DFT results

PBEsol run on Ni2CuAl [P4/mmm] finished: elastic Debye temperature = 511.1 K
PBEsol run on ScMo2B4 [Immm] finished: elastic Debye temperature = 885.1 K
PBEsol run on RbIrSe2 [P-3m1] finished: elastic Debye temperature = 244.1 K
PBEsol run on RbK3Na2P2 [P3m1] finished: elastic Debye temperature = 239.6 K
PBEsol run on Cd3MgSe3Te [P3m1] finished: elastic Debye temperature = 178.7 K
MACE-MPA-0 (machine-learned potential) run on Sn2GeSi [C2/m] finished: elastic Debye temperature = 226.0 K
HSE03 run on Hg2GaAl [C2/m] finished: elastic Debye temperature = 139.6 K
PBEsol run on TiW2MoSi8 [Pmmm] finished: elastic Debye temperature = 653.9 K
LDA run on SrCuSb [P-6m2] finished: elastic Debye temperature = 277.7 K [experiment: SrCuSb (P63/mmc): Debye temperature 279 K (polycrystal, from elastic constants, from room-temperature ultrasonic sound velocities)]
MACE-MPA-0 (machine-learned potential) run on In5N2PAs2 [Imm2] finished: elastic Debye temperature = 256.1 K
PBEsol run on Li3CoO4 [Cmmm] (remark: not the ground state) finished: elastic Debye temperature = 702.3 K
PBE0-1/3 run on Li2PbSSe2 [Cmc2_1] finished: elastic Debye temperature = 189.9 K